tetragonal YNbO4 in P4/nbm; PBE (remark: doubtful: it includes the strain energy of another functional's geometry); formation energy per atom -3.19 eV per atom
SiWO5 in I4mm; PBE (remark: doubtful); electron effective mass m* 1.09 m₀
orthorhombic Ca2BiTaO6 in Pmm2; rev-vdW-DF2 (remark: doubtful); orientationally averaged effective hole mass (harmonic average) 1.238 m₀
hexagonal BaVSe3, biaxial ε∥ = +1%, (0001) plane; PET-OMat-S (machine-learned potential); E_strain 1.295 meV atom⁻¹; mean biaxial stress (tension positive) 0.790 GPa
CoPd in P-6m2; r²SCAN+rVV10; net spin moment 1.16 μ_B/atom; vs experiment: CoPd (alloy, Fm-3m): saturation moment per atom = 1.165 μB (magnetic induction)
Ta6Mn16Si7 in R-3m; PBE; largest atomic spin magnetic moment 1.810 Bohr magnetons
monoclinic KNaH2Te2 in Pm; MACE-MPA-0+D3(BJ) (machine-learned potential) (remark: doubtful: it relaxed to a cell whose proportions differ from the given one's by over 8%); formation energy per atom -0.47 eV per atom
willemite-II Si3N4 in I-43d; MACE-MPA-0 (machine-learned potential); total energy with respect to the P31c structure 112.8 meV atom⁻¹
cubic ordered Mg0.5Cd0.5 in Fd-3m; PBE+SOC; calculated VBM–CBM gap 0.00 eV
cubic La2RuAlO6 in Fm-3m; LAK; net spin moment 0.10 μ_B/atom
cubic YCu in Pm-3m, 2 GPa; LDA; cell volume per atom 18.9 Å³ per atom
orthorhombic Mo2IrCu in Pmm2, 8 GPa; PET-OMAD-S (machine-learned potential); cell volume per atom 13.6 Å³ per atom
diamond cubic Si; r2SCAN; cell volume per atom 20.2 Å³ per atom; vs experiment: volume = 20.02 Å³/atom (298 K, diffraction)
η-AuSn4 in Ccce; revTPSS; density of states within about 0.2 eV of the Fermi energy 0.446 states/eV per atom
orthorhombic Mn2Sb2Ga2O9 in Pbam; PBE+U; net spin moment 0.00 μ_B/atom
cubic WS3 in Pm-3m, biaxial ε∥ = +4.5%, (001) plane; optB88-vdW (remark: without LO-TO splitting); maximum zone-center phonon frequency (no LO-TO splitting) 370 cm-1
orthorhombic AlB3As4 in Imm2; r²SCAN+D3(BJ); orientationally averaged effective hole mass (harmonic average) 0.496 m₀
trigonal Na2SO in P31m; MACE-MPA-0 (machine-learned potential); Voigt–Reuss–Hill shear modulus 15.24 GPa; VRH-averaged elastic modulus E 40.56 GPa; stiffness matrix element C11 58.80 GPa; stiffness matrix element C12 26.63 GPa; stiffness matrix element C13 25.80 GPa; stiffness matrix element C33 90.44 GPa
trigonal ordered W0.5Mo0.5N in P-3m1, +0.5% uniaxial deformation along [0001]; optB88-vdW; cell volume per atom 10.3 Å³ per atom
CuPt-ordered InP0.5As0.5, biaxial ε∥ = +3%, (0001) plane; PET-OMAD-S+D3(BJ) (machine-learned potential); cell volume per atom 27.1 Å³ per atom
Sr2TiPbO6 in P4/mmm; SevenNet-0 (machine-learned potential) (remark: without LO-TO splitting); maximum zone-center phonon frequency (no LO-TO splitting) 723 cm-1
cubic perovskite LaCoO3; HSE03 (remark: doubtful); largest atomic spin magnetic moment 0.006 Bohr magnetons
trigonal Mg2ZnO3 in P-3m1, -1.6% uniaxial deformation along [0001]; r2SCAN; electron effective mass m* 0.34 m₀
PbCaSn2O6 in P4/mmm, at 8 GPa; PBE; cell volume per atom 13.1 Å³ per atom
cubic K2AgSbBr6 in Fm-3m, 2 GPa; r2SCAN; calculated Eg (direct) 2.190 eV
rhombohedral CoAlO3 in R-3; PET-MAD-S 1.6 (machine-learned potential); cell volume per atom 8.5 Å³ per atom
tetragonal LuNi2B2C in I4/mmm; PBEsol; cell parameter a 3.431 Å; c-axis lattice parameter 10.47 Å; theoretical density 8.783 g/cm³; mean nearest-neighbour (NN) spacing 1.834 Å; vs experiment: a = 3.462 Å (298 K)
NiO, two-dimensional structure, uniaxial ΔL/L0 = -2.4% along the in-plane direction orthogonal to a shortest lattice vector; WC; density of states within about 0.2 eV of the Fermi energy 0.741 states/eV per atom; spin polarisation of the electronic states near the Fermi level -29.51 %; largest atomic spin magnetic moment 0.774 Bohr magnetons
cubic SrZrO3 in Pm-3m; HSE06@PBE; calculated VBM–CBM gap 5.17 eV
rhombohedral AlBAsSb in R3m; PBEsol; formation energy per atom 0.05 eV per atom
LaGdO3 in P3m1; MACE-MPA-0 (machine-learned potential); stiffness matrix element C11 194.2 GPa; stiffness matrix element C12 127.8 GPa; stiffness matrix element C13 78.96 GPa; stiffness matrix element C33 145.4 GPa; stiffness matrix element C44 52.38 GPa
WMo3Te8 in Pmm2, +2% uniaxial strain along [100], other dimensions held; rev-vdW-DF2; calculated Eg (direct) 0.872 eV